Calculated properties

In the lab, AlN (P63mc) shows a volume of 10.43 Å³/atom (diffraction). We ran DFT-r2SCAN on AlN and found that its mean atomic volume is 10.4 Å³ per atom.